When CsAuBr2Cl [#8] (at a pressure of 0.5 GPa) is calculated with GGA-PBEsol, the V/N is 31.0 Å³ per atom.
We ran AM05 on Ta4Co7Cu [#12] (+0.5% (100) biaxial strain) and found that its V/N is 12.4 Å³ per atom.
We ran PET-MAD-S 1.6 (machine-learned potential) on HfMoPt8 [#2] (-1.2% [001] uniaxial strain) and found that its V/N is 15.6 Å³ per atom.
When Mn3Ga [#6] (-0.75% (001) biaxial strain) is calculated with GGA-PBEsol, the V/N is 11.6 Å³ per atom.
When rutile germanium dioxide [#136] is calculated with PET-OMAD-S (machine-learned potential), the V/N is 9.4 Å³ per atom. Measurements on GeO2 (P42/mnm) find a volume of 9.21 Å³/atom (diffraction).
When Ga5P3As2 [R3m] (-1.5% biaxial strain in the (0001) plane) is calculated with GGA-PBE, the V/N is 21.4 Å³ per atom.
When Zn4S3Se [#156] is calculated with GGA-PBEsol, the V/N is 20.0 Å³ per atom.
When Ag6AsPS6 [#146] is calculated with PET-OMAD-S (machine-learned potential), the V/N is 20.2 Å³ per atom.